{"formula": "YLaLi2Te4", "sg": "#10", "xc": "r2SCAN meta-GGA", "a-axis lattice constant [angstrom]": 7.549, "unit cell dimension b [angstrom]": 4.457, "unit cell dimension c [angstrom]": 7.726}
{"formula": "Zn3MgCa2", "sg": "#194", "case": "silver substituting for magnesium, substitution level 1/6", "xc": "r2SCAN meta-GGA", "a-axis lattice constant [angstrom]": 5.689, "unit cell dimension c [angstrom]": 9.111, "average bond length at the dopant site (6 nearest neighbors) [angstrom]": 2.797, "relative change in volume per atom [%]": -1.212}
{"formula": "Ta2PdAl3", "sg": "P63/mmc", "xc": "r2SCAN meta-GGA", "a-axis lattice constant [angstrom]": 5.174, "unit cell dimension c [angstrom]": 7.962}
{"formula": "epsilon-FeSi", "case": "zinc substituting for iron, substitution level 1/16", "xc": "r2SCAN meta-GGA", "a-axis lattice constant [angstrom]": 4.447, "average bond length at the dopant site (13 nearest neighbors) [angstrom]": 2.577, "relative change in volume per atom [%]": 3.028}
{"formula": "Zn2CdMg2Te5", "sg": "#119", "xc": "r2SCAN meta-GGA", "a-axis lattice constant [angstrom]": 4.468, "unit cell dimension c [angstrom]": 31.98}
{"formula": "CsTlCl2", "sg": "R3m", "case": "Cd substituting for Tl, 14.3% Cd", "xc": "DFT (PBEsol)", "a-axis lattice constant [angstrom]": 4.568, "unit cell dimension c [angstrom]": 23.62, "average bond length at the dopant site (6 nearest neighbors) [angstrom]": 3.139, "relative change in volume per atom [%]": -0.690}
{"formula": "Ge8S3Se5", "sg": "Pm", "xc": "r²SCAN+rVV10", "a-axis lattice constant [angstrom]": 4.489, "unit cell dimension b [angstrom]": 3.733, "unit cell dimension c [angstrom]": 21.65}
{"formula": "Sn3GeSi12", "sg": "#8", "xc": "r2SCAN meta-GGA", "a-axis lattice constant [angstrom]": 13.27, "unit cell dimension b [angstrom]": 3.984, "unit cell dimension c [angstrom]": 13.91}
{"formula": "NiPt3La4", "sg": "#25", "xc": "r2SCAN meta-GGA", "a-axis lattice constant [angstrom]": 3.979, "unit cell dimension b [angstrom]": 4.497, "unit cell dimension c [angstrom]": 11.07}
{"formula": "C15 Co2Ti", "sg": "#227", "case": "silicon substituting for cobalt, substitution level 1/16", "xc": "DFT (PBEsol)", "a-axis lattice constant [angstrom]": 6.565, "average bond length at the dopant site (6 nearest neighbors) [angstrom]": 2.303, "relative change in volume per atom [%]": 0.518}
{"formula": "Cd4SiSe6", "sg": "#9", "case": "aluminum substituting for silicon, substitution level 1/4", "xc": "r2SCAN meta-GGA", "a-axis lattice constant [angstrom]": 12.94, "unit cell dimension b [angstrom]": 7.419, "unit cell dimension c [angstrom]": 13.03, "average bond length at the dopant site (4 nearest neighbors) [angstrom]": 2.363, "relative change in volume per atom [%]": 0.156}
{"formula": "Ba3SeO6", "sg": "#148", "xc": "r2SCAN meta-GGA", "a-axis lattice constant [angstrom]": 6.129, "unit cell dimension c [angstrom]": 14.60}
{"formula": "GaFeMo", "sg": "#189", "case": "vanadium substituting for molybdenum, substitution level 1/9", "xc": "r2SCAN meta-GGA", "a-axis lattice constant [angstrom]": 6.980, "unit cell dimension c [angstrom]": 2.769, "average bond length at the dopant site (13 nearest neighbors) [angstrom]": 2.677, "relative change in volume per atom [%]": -0.619}
{"formula": "Al2GaB2As5", "sg": "#160", "case": "tin substituting for gallium, substitution level 1/4", "xc": "r2SCAN meta-GGA", "a-axis lattice constant [angstrom]": 3.791, "unit cell dimension c [angstrom]": 46.82, "average bond length at the dopant site (4 nearest neighbors) [angstrom]": 2.548, "relative change in volume per atom [%]": 1.472}
{"formula": "AlBa2SbO6", "sg": "#225", "case": "zinc substituting for aluminum, substitution level 1/4", "xc": "r2SCAN meta-GGA", "a-axis lattice constant [angstrom]": 8.029, "average bond length at the dopant site (6 nearest neighbors) [angstrom]": 2.079, "relative change in volume per atom [%]": 2.333}
{"formula": "stannite Cu2CdGeSe4", "sg": "I-42m", "xc": "DFT (PBEsol)", "a-axis lattice constant [angstrom]": 5.731, "unit cell dimension c [angstrom]": 11.02, "experimental value": "a = 5.747, c = 11.051 Å (powder X-ray diffraction)"}